{"compound": "half-Heusler SnAuMg", "space_group": "F-43m", "method": "DFT (PBEsol)", "resistivity of a square wire of width 8 nm at 300 K, including spin-orbit coupling [μΩ·cm]": 21.0}
{"compound": "IrTeCl", "space_group": "P42/mmc", "method": "r²SCAN+rVV10", "volume [Å3/atom]": 25.5}
{"compound": "Th3P4", "space_group": "I-43d", "method": "hybrid DFT (HSE06)", "theoretical smallest direct gap [eV]": 0.82, "crystallographic density Dx [g/cm^3]": 8.49, "energy relative to competing phases [meV per atom]": -102, "measured": "band gap 0.43 eV (Th3P4 type), density 8.44 g/cm³ (cubic, 298 K)"}
{"compound": "2H-NbLiS2", "space_group": "P63/mmc", "method": "r²SCAN+rVV10", "lowest zone-center optical phonon frequency [cm^-1]": 62, "highest phonon frequency at Γ with the non-analytical term correction [cm^-1]": 468}
{"compound": "La2SbTe", "space_group": "R-3m", "method": "DFT (PBEsol)", "volume [Å3/atom]": 33.2}
{"compound": "Be4H3Cl5", "space_group": "P2", "method": "DFT (r2SCAN)", "crystallographic density Dx [g/cm^3]": 1.79, "cohesive energy Ec [eV atom⁻¹]": 3.40}
{"compound": "BeP", "space_group": "C2/m", "method": "DFT (r2SCAN)", "crystallographic density Dx [g/cm^3]": 2.23, "cohesive energy Ec [eV atom⁻¹]": 3.88}
{"compound": "CdKAs", "space_group": "P4/nmm", "system": "temperature: 300, doping: 20", "method": "r²SCAN with spin-orbit coupling", "electron conductivity effective mass m*c (n = 10²⁰ cm⁻³, T = 300 K) [m0]": 0.24, "doping-optimized n-type power factor at 300 K for a 10 fs scattering time [μW/(cm K²)]": 1.3, "(S²σ)_max for electron doping along the highest-PF axis (CRTA, τ = 10 fs, T = 300 K) [μW/(cm K²)]": 1.4, "hole m*_cond at p = 10²⁰ cm⁻³ and 300 K [m0]": 0.65, "power factor S²σ at optimal hole doping at 300 K for a relaxation time of 10 fs [μW/(cm K²)]": 10.5, "maximum p-type power factor along the best axis at 300 K (τ = 10 fs) [μW/(cm K²)]": 15.7}
{"compound": "Ti4C3N", "space_group": "Pm-3m", "method": "phonons alone in r²SCAN, at 300 K", "mean free path of conduction electrons at 300 K with the r2SCAN meta-GGA [nm]": 10.0}
{"compound": "GaSe", "space_group": "C2/m", "method": "r²SCAN+rVV10", "E_form [eV atom⁻¹]": -0.66, "measured": "GaSe (phase not stated): formation enthalpy -35 kcal/mol (298 K, combustion calorimetry)"}
{"compound": "Ru3HfC", "space_group": "Pm-3m", "method": "DFT (PBEsol)", "crystallographic density Dx [g/cm^3]": 12.44, "DOS at EF [per eV per atom]": 0.27}
{"compound": "Nd3AlN", "space_group": "Pm-3m", "method": "r²SCAN+rVV10", "volume [Å3/atom]": 24.7}
{"compound": "AlPtSr", "space_group": "Pnma", "method": "DFT (r2SCAN)", "E_form [eV atom⁻¹]": -0.89}
{"compound": "Ti2Cs2O5", "space_group": "R-3m", "method": "hybrid DFT (HSE06)", "theoretical smallest direct gap [eV]": 4.78}
{"compound": "Si12O23", "space_group": "P21", "method": "DFT (r2SCAN)", "remark": "or more", "largest principal value of the conduction-band effective mass tensor [m0]": 50, "mh* along the heaviest direction [m0]": 50}
{"compound": "AlAc3N", "space_group": "Pm-3m", "method": "r²SCAN, harmonic", "frequency of the lowest-lying optic mode at the Brillouin-zone centre (r²SCAN, imaginary taken as negative) [cm^-1]": 58, "ω_max(Γ) (r2SCAN, no LO-TO splitting) [cm^-1]": 268, "minimum r2SCAN phonon frequency at cell-doubling zone-boundary points (negative if imaginary) [cm^-1]": -9, "largest imaginary phonon frequency (r2SCAN, given as negative, 0 if none) [cm^-1]": -9, "phonon cutoff frequency from r2SCAN [cm^-1]": 346, "r2SCAN octahedral tilt mode frequency (negative if imaginary) [cm^-1]": -8}
{"compound": "Al2W9Si", "space_group": "P42/mmc", "method": "time-dependent r²SCAN", "energy loss at the strongest EEL peak by time-dependent density functional theory [eV]": 23.6}
{"compound": "Ga2GeTe4", "space_group": "P-3m1", "method": "DFT (r2SCAN)", "volume [Å3/atom]": 32.0}
{"compound": "Mo3ScB4", "space_group": "Amm2", "method": "DFT (r2SCAN)", "volume [Å3/atom]": 10.7}
{"compound": "LuHf2Rh2Sb3", "space_group": "Imm2", "method": "DFT (r2SCAN)", "volume [Å3/atom]": 22.5}
{"compound": "SnBa3NaSb", "space_group": "Pmn21", "method": "r²SCAN+rVV10", "E_form [eV atom⁻¹]": -0.90}
{"compound": "LaSiH", "space_group": "Cmcm", "method": "DFT (r2SCAN)", "phonon-limited resistivity at 300 K along the most conductive direction (r2SCAN) [μΩ·cm]": 24.27, "r2SCAN electrical resistivity anisotropy ratio (max/min)": 1.96, "phonon-limited resistivity at 77 K from the Ziman formula (r2SCAN) [μΩ·cm]": 4.19, "phonon-limited temperature coefficient of resistivity α (300 K) [% per K]": 0.42, "r2SCAN Drude scattering time τ at 300 K [fs]": 20.3, "ħω_p (r²SCAN) [eV]": 2.65}
{"compound": "TcW2SbSe5", "space_group": "Cm", "method": "optB86b-vdW", "volume [Å3/atom]": 21.1}
{"compound": "Bi2Pd2Cs", "space_group": "I4/mmm", "method": "DFT (r2SCAN)", "E_form [eV atom⁻¹]": -0.34}
{"compound": "Ga2S3", "space_group": "C2/c", "method": "r²SCAN+rVV10", "volume [Å3/atom]": 21.9, "measured": "Ga2S3 (Cc): volume 21.34 Å³/atom (294 K, diffraction)"}
{"compound": "MgCN2", "space_group": "R-3m", "method": "r²SCAN+rVV10", "volume [Å3/atom]": 10.8}
{"compound": "Pt2Ba", "space_group": "Fd-3m", "system": "wavelength: 633, thickness: 10", "method": "DFT (PBE)", "lowest principal plasma energy [eV]": 3.45, "reflectivity R(λ = 633 nm) [%]": 64, "plasmonic quality factor −ε1/ε2 at 633 nm": 0.17, "lightness index L*": 82, "a* value": -2, "CIELAB yellow-blue coordinate b*": 23}
{"compound": "Sc3Si3H2", "space_group": "Cmcm", "method": "DFT (PBEsol)", "magnetization M [μB/atom]": 0.00}
{"compound": "LiPd2In", "space_group": "I4/mmm", "method": "DFT (r2SCAN)", "magnetization M [μB/atom]": 0.00}
{"compound": "BaTh2C6", "space_group": "C2/m", "method": "vdW-DF3-opt2", "magnetization M [μB/atom]": 0.00}
{"compound": "AlY2Si3", "space_group": "Imm2", "method": "DFT (PBEsol)", "volume [Å3/atom]": 19.3}
{"compound": "PbCa2F6", "space_group": "Immm", "method": "hybrid DFT (HSE06)", "volume [Å3/atom]": 14.9}